Calculated properties

[HSE06] manganese monoboride (space group I41/amd): density of states within about 0.4 eV of the Fermi level = 0.201 states/eV per atom, spin polarisation near the Fermi level = -29.33 %, largest spin moment on one atom = 2.632 μB
[PBEsol] YNi2Ge2 (space group P4/nmm): density of states within about 0.4 eV of the Fermi level = 0.551 states/eV per atom
[HSE06] NiPdAl (space group P4/mbm), 1 + 1 superlattice: density of states within about 0.4 eV of the Fermi level = 0.319 states/eV per atom
[HSE06] Ta2NiRh (space group P2/m), 4:4 superlattice: density of states within about 0.4 eV of the Fermi level = 0.641 states/eV per atom
[LDA (VWN)] ScNi4Au (space group F-43m): density of states within about 0.4 eV of the Fermi level = 1.158 states/eV per atom
[WC] ZrTiIr4Cu2 (space group P4/mmm), 1:1 superlattice (remark: doubtful: the average over energy may be far from the value at the Fermi level itself, and can even change the other way): density of states within about 0.4 eV of the Fermi level = 0.724 states/eV per atom
[r²SCAN] HfVNi2Ge2 (space group Pmm2), 2:2 superlattice: density of states within about 0.4 eV of the Fermi level = 0.702 states/eV per atom, spin polarisation near the Fermi level = 26.19 %, largest spin moment on one atom = 1.833 μB
[BEEF-vdW] Rh5Pb (space group Cmmm): density of states within about 0.4 eV of the Fermi level = 1.341 states/eV per atom
[vdW-DF3-opt2] VCo3 (space group Pm-3m): density of states within about 0.4 eV of the Fermi level = 0.968 states/eV per atom
[PBEsol] TiNbPt2Si2 (space group P21/c), 2 + 2 superlattice (remark: doubtful: the average over energy may be far from the value at the Fermi level itself, and can even change the other way): density of states within about 0.4 eV of the Fermi level = 0.545 states/eV per atom
[PBEsol] MnMoCo2Ni4 (space group P4/mmm), 2:2 superlattice: density of states within about 0.4 eV of the Fermi level = 1.062 states/eV per atom, spin polarisation near the Fermi level = 10.25 %, largest spin moment on one atom = 2.967 μB, magnetocrystalline anisotropy (positive for an easy axis) = 0.011 meV/atom, magnetocrystalline anisotropy per volume (positive for an easy axis) = 0.153 MJ/m³, orbital moment of the most magnetic element = 0.022 μB
[r²SCAN] TaNbAl6 (space group P4/nmm), 2 + 2 superlattice: density of states within about 0.4 eV of the Fermi level = 0.145 states/eV per atom
[PBEsol] CdHgS2 (space group P4/mmm), 1:1 superlattice: density of states within about 0.4 eV of the Fermi level = 0.249 states/eV per atom
[r²SCAN] Ti2Sn (space group P63/mmc): density of states within about 0.4 eV of the Fermi level = 0.782 states/eV per atom
[r²SCAN] CrMoB (space group P4/mbm), 1:1 superlattice: density of states within about 0.4 eV of the Fermi level = 0.695 states/eV per atom
[r²SCAN] LuScSe4 (space group P4/nmm), 2:2 superlattice: density of states within about 0.4 eV of the Fermi level = 0.150 states/eV per atom
[HSE06] A15 Mo3Ga (remark: doubtful: the k-mesh, or the interpolation on it, may be too coarse): density of states within about 0.4 eV of the Fermi level = 0.370 states/eV per atom
[PBEsol] BaCoRhAsP (space group C222), 2:2 superlattice: density of states within about 0.4 eV of the Fermi level = 0.750 states/eV per atom
[LDA] YLu (space group P-6m2), 1:1 superlattice: density of states within about 0.4 eV of the Fermi level = 1.642 states/eV per atom
[TPSS] A15 Mo3Sn (space group Pm-3n): density of states within about 0.4 eV of the Fermi level = 0.580 states/eV per atom
[r²SCAN] L10 NiPt (space group P4/mmm): density of states within about 0.4 eV of the Fermi level = 1.040 states/eV per atom, spin polarisation near the Fermi level = -56.19 %, largest spin moment on one atom = 0.889 μB; vs measured: Ni0.5Pt0.5 (alloy, Fm-3m): ordered moment 0.28 μB (for Ni, magnetic diffuse neutron scattering)
[r²SCAN] Zn2InGaP2O2 (space group Pm), 1 + 1 superlattice: density of states within about 0.4 eV of the Fermi level = 0.078 states/eV per atom
[mBEEF] GaAlO2 (space group R-3m): density of states within about 0.4 eV of the Fermi level = 0.031 states/eV per atom
[r²SCAN] TiVB2 (space group Amm2), 1:1 superlattice: density of states within about 0.4 eV of the Fermi level = 0.420 states/eV per atom
[LDA] Ca2Ag3Ga (space group R-3m): density of states within about 0.4 eV of the Fermi level = 0.504 states/eV per atom
[MS-B86bl] Ta2WAl (space group P4/mmm): density of states within about 0.4 eV of the Fermi level = 0.567 states/eV per atom
[HSE12s] TaNbS4 (space group P-3m1), 2 + 2 superlattice: density of states within about 0.4 eV of the Fermi level = 0.433 states/eV per atom
[HSEsol] Ti2Ta2Ru2Co3Ni3 (space group R3m), 1 + 1 superlattice: density of states within about 0.4 eV of the Fermi level = 0.758 states/eV per atom
[rev-vdW-DF2] Al2B2N3Sb (space group R3m): density of states within about 0.4 eV of the Fermi level = 0.099 states/eV per atom
[AM05] Sc2AgCu (space group Cmcm): density of states within about 0.4 eV of the Fermi level = 0.937 states/eV per atom
[HSE06] TaMoVCrC2 (space group Pm), 1:1 superlattice: density of states within about 0.4 eV of the Fermi level = 0.466 states/eV per atom
[GAM] FeNiPd3Au (space group Pmmm), 1:1 superlattice: density of states within about 0.4 eV of the Fermi level = 0.833 states/eV per atom, spin polarisation near the Fermi level = -58.76 %, largest spin moment on one atom = 3.330 μB